DFT results

Li4SrBi2Te [P4/mmm] by r2SCAN+rVV10 -> highest ²⁰⁹Bi NQR frequency 180.65 MHz
inverse perovskite La3InN by r2SCAN+rVV10 -> average volume per atom 27 Å³ per atom [experiment: volume = 26.96 Å³/atom (diffraction)]
TaP [P63/mmc] by r2SCAN -> net magnetization 0.0 Bohr magnetons per atom
Cs2NbO2N [Pnma] by HSE06 -> calculated minimum direct band gap 3.70 eV
KI4 [P4/mcc] by PBE -> mass density 3.80 g/cm^3, energy above the convex hull of competing phases 175 meV per atom, cohesive energy 1.66 eV atom⁻¹, DOS at EF 1.36 per eV per atom
Li2CaC6P [P3m1] by PBE -> net magnetization 0.0 Bohr magnetons per atom
Tl2CdSnTe4 [I-42m] by r2SCAN+rVV10, averaged at 300 K -> ⟨mh*⟩ 0.41 mₑ
orthorhombic MgB12C2 by r2SCAN -> ΔEf -0.2 eV atom⁻¹
BiAsSe3 [R3m] by r2SCAN+rVV10 -> static εr 401
NaCaHg2 [Fm-3m] by r2SCAN -> net magnetization 0.0 Bohr magnetons per atom
SrZnSi [P63/mmc] by r2SCAN -> mass density 4.21 g/cm^3, energy above the convex hull of competing phases -59 meV per atom, cohesive energy 3.16 eV atom⁻¹, DOS at EF 0.17 per eV per atom [experiment: density = 4.13 g/cm³ (Ni2In type, direct density measurement)]
Rh3Pt4Cu2 [C2/m] by r2SCAN+rVV10 -> max. atomic moment 0.28 μB, μ_0M_s 0.09 T, spin polarization ratio at the Fermi energy (absolute value) 4 %
KMgP [P4/nmm] by r2SCAN -> mass density 2.10 g/cm^3, energy above the convex hull of competing phases -167 meV per atom, cohesive energy 2.79 eV atom⁻¹
Ni3AuN [Pm-3m] by r2SCAN -> max. atomic moment 0.26 μB, μ_0M_s 0.18 T, spin polarization ratio at the Fermi energy (absolute value) 43 %, energy gain of the FM state over the most stable alternative spin configuration 6.2 meV per magnetic atom
PoO2 [P-3m1] by r2SCAN+D4 -> electron DOS mass 1.12 mₑ, minimum energy separation to the next conduction band for states near the CBM 3.72 eV, minimum directional electron effective mass 0.68 mₑ, effective electron mass mn* in the direction of largest mass 3.16 mₑ, energy separation to the next conduction band at the CBM 3.84 eV, hole density-of-states effective mass 2.45 mₑ
CuZnP [F-43m] by r2SCAN, of the electrons alone, at long wavelengths -> index of refraction (n) 4.380, birefringence δ 0.000
Zr7Zn [C2] by PBEsol -> net magnetization 0.0 Bohr magnetons per atom
θ-TaN [P-6m2] by r2SCAN -> mass density 15.03 g/cm^3, energy above the convex hull of competing phases 22 meV per atom, cohesive energy 7.71 eV atom⁻¹, DOS at EF 0.027 per eV per atom [experiment: TaN (hexagonal, P-62m): density = 14.1 g/cm³ (directly measured, not X-ray density), cohesive energy = 7.8 eV per atom (atomization enthalpy at 298 K, thermochemical cycle)]
TlClO2 [Cmcm] by r2SCAN -> average volume per atom 19 Å³ per atom
RaPt2O4 [I41/a] by r2SCAN -> mass density 10.32 g/cm^3, energy above the convex hull of competing phases 2 meV per atom, cohesive energy 4.79 eV atom⁻¹, DOS at EF 0.17 per eV per atom
BaSnS2 [P21/c] by r2SCAN+rVV10 -> average volume per atom 28 Å³ per atom [experiment: volume = 28.57 Å³/atom (diffraction)]
Zr2N2ICl [R-3m] by HSE06 with spin-orbit coupling -> calculated Eg 1.1 eV
LiMgTi4Si4 [P4/m], nonmagnetic calculation by r2SCAN -> mass density 3.61 g/cm^3, cohesive energy 4.56 eV atom⁻¹, DOS at EF 0.755 per eV per atom
NaAg3Sc4S8 [P-3m1] by r2SCAN -> electronic part of the relative permittivity (εel) 8.09
CsCdF3 [P63/mmc] by r2SCAN -> electronic part of the relative permittivity (εel) 2.25, frequency of the softest optical mode at the Brillouin-zone center -27 1/cm, highest Γ-point phonon frequency including LO–TO splitting 390 1/cm
NbTc2Ge [Fm-3m] by r2SCAN -> ΔEf -0.3 eV atom⁻¹
SrPb2Bi2 [R-3m] by r2SCAN+rVV10 -> ΔEf -0.4 eV atom⁻¹
TiS [P63/mmc] by r2SCAN+rVV10, for the best-conducting or the mean polarisation -> Epl of the lowest plasmon mode (best-conducting or average polarization) 21.97 eV
Na7(HPO4)2(PO4) [Pmn21] by r2SCAN -> average volume per atom 13 Å³ per atom
K6MgO4 [P63mc] by strained cells' levels (r2SCAN, without spin-orbit coupling) -> deformation potential E_def of the valence band 1.8 eV
CaSmCoO4 [I4mm] by r2SCAN -> mass density 6.43 g/cm^3
Ge2Sb2Te [R-3m] by r2SCAN+rVV10 -> average volume per atom 25 Å³ per atom